Calculated properties

- Hf3Ir6Zn2Ga (Immm): r2SCAN electronic density of states near the Fermi level (within about 0.4 eV) 0.264 states/eV per atom
- calcium indium phosphide CaIn2P2 (#166): PBEsol atomic volume 24.2 Å³ per atom [measured: CaIn2P2 (P63/mmc): volume = 24.39 Å³/atom (90 K, diffraction)]
- Ag-Sn compound AgSn2 (#140): r²SCAN+SOC electronic density of states near the Fermi level (within about 0.2 eV) 0.397 states/eV per atom
- indium gallium aluminum arsenide InGa2Al2As5 (#44): PBEsol hole eff. mass (directional harmonic avg.) 0.127 m_0, Voigt–Reuss–Hill shear modulus 37.43 GPa, E_VRH 94.73 GPa, Hill-averaged Poisson ratio 0.265, empirically predicted hardness HV 5.652 GPa
- BaCaF2Br2 (#99): revTPSS hole eff. mass (directional harmonic avg.) 1.227 m_0
- Mg-Mo-Ru compound MgMoRu2 (#123): PET-OMat-S (machine-learned potential) Voigt–Reuss–Hill shear modulus 89.94 GPa, E_VRH 228.6 GPa, elastic stiffness constant C11 293.8 GPa, elastic stiffness constant C12 146.1 GPa, elastic stiffness constant C13 96.18 GPa, elastic stiffness constant C33 248.9 GPa
- calcium titanium oxide CaTi2O5 (#5): r2SCAN wavenumber of the lowest-lying optical phonon at the Brillouin zone centre (negative if imaginary) -81.68 1/cm
- Cu2HgGeSe2Te2 (#42), -1.6% biaxial strain in the (010) plane: r2SCAN (remark: without LO-TO splitting) highest-frequency Γ mode without LO–TO splitting 250 1/cm
- SiGe (#156): PBEsol atomic volume 21.2 Å³ per atom
- La-Ni-Zn compound La2NiZn (#225), on the lattice of Y2NiZn: BLYP total magnetic moment per atom 0.00 Bohr magnetons per atom
- zirconium titanium vanadium carbide Zr2Ti3VC6 (#123): r2SCAN enthalpy of formation -0.87 eV per atom
- TaRu2In (Fm-3m): SCAN electronic density of states near the Fermi level (within about 0.2 eV) 0.123 states/eV per atom